Computed values

MoZr3N4 [P-6m2, no. 187] by PBEsol -> computed band gap 0.00 eV
zinc-blende carborundum by PBE -> computed band gap 1.37 eV; vs measured: band gap = 2.2 eV (3C, bulk)
tetragonal strontium molybdate(VI) by GW (G0W0@PBE) -> computed band gap 5.88 eV
hexagonal lanthanum(III) oxide [P-3m1, no. 164], -0.5% uniaxial deformation along [11-20] by HSE06@PBE -> computed band gap 5.72 eV; vs measured: unstrained La2O3 (P-3m1): band gap = 5.5 eV
cubic boron monoarsenide [F-43m, no. 216], pressure: 9 GPa by PBE0@PBE -> computed band gap 2.39 eV; vs measured: BAs (zincblende, F-43m) at ambient pressure: band gap = 1.82 eV
rubidium auride oxide [Pm-3m, no. 221], same cell size and shape as K3AuO by r2SCAN (remark: doubtful: the gap is so narrow that the bands may be crossed or inverted) -> computed band gap 0.03 eV
Ta2WIr [P4/mmm, no. 123] by LDA -> computed band gap 0.00 eV
B1 calcium monoselenide by r2SCAN+rVV10 -> computed band gap 2.46 eV; vs measured: band gap = 3.85 eV (NaCl type, single crystal, 2 K, indirect, X conduction band to Gamma valence band)
alpha-anhydrous beryllium sulfate, (001) in-plane biaxial strain of -1.2% by HSE06@PBE -> computed band gap 9.06 eV
α-GeTe [R3m], +3% biaxial strain in the (11-20) plane, other dimensions held by PBE0@PBE -> computed band gap 1.08 eV; vs measured: unstrained GeTe (R3m): optical gap = 0.8 eV (crystalline, approximate absorption edge, probably Burstein-shifted above the true gap)
barium monosilicide [Cmcm, no. 63] by PBEsol -> computed band gap 0.00 eV
Ga3AlN4 [I-42m, no. 121] by GLLB-SC -> computed band gap 3.82 eV; vs measured: Ga3AlN4 (alloy, P63mc): band gap = 3.95 eV (film, 106 nm, 300 K, spectroscopic ellipsometry)
InAlP2 [P-4m2, no. 115], -1.6% uniaxial deformation along [110] by PBE -> computed band gap 1.53 eV; vs measured: Al0.5In0.5P (alloy, F-43m): smallest direct gap = 2.61 eV (film, 6e+17 carriers per cm³, p-type cladding layer in laser structure, photoreflectance)
PtCu2Al [Fm-3m, no. 225] by r2SCAN+SOC -> computed band gap 0.00 eV
Cd2ZnS3 [I-4m2] by PBE -> computed band gap 1.36 eV
GaAl2PAs2 [Cm, no. 8] by HSE06@PBE -> computed band gap 2.08 eV